HSE06 run on Sr2Ni3 in Immm finished: theoretical energy gap = 0.00 eV
HISS run on RbAgZnO₂ in I4mm finished: theoretical energy gap = 1.68 eV
HSE06 run on Hf₂V₂C₃ in I4/mmm finished: theoretical energy gap = 0.00 eV
HSE06 run on RbCa2Cl5 in Immm finished: theoretical energy gap = 6.15 eV
HSE06 run on YScIn2N4 in C2/m finished: theoretical energy gap = 2.95 eV
SCAN run on NbV₃C₄ in Pmmm finished: theoretical energy gap = 0.00 eV
r2SCAN run on KLaO₂ in R3̄m, P = 5 GPa finished: theoretical energy gap = 4.12 eV
LAK run on TiMo2TaSi4 in Pmm2, -3% uniaxial strain along [010] finished: theoretical energy gap = 0.00 eV
r2SCAN run on BiInS3 in P21/m finished: theoretical energy gap = 1.61 eV; vs observed: BiInS3 (Pnma): band gap = 1.3 eV (film, 500 nm, optical absorption)
optB88-vdW run on In₄GaAsSb₄ in Imm2, P = 3 GPa finished: theoretical energy gap = 0.00 eV
PBEsol+SOC run on TaIr in Cmmm finished: theoretical energy gap = 0.00 eV
MN12-SX run on GaAl₃P₃Sb in Cm finished: theoretical energy gap = 1.02 eV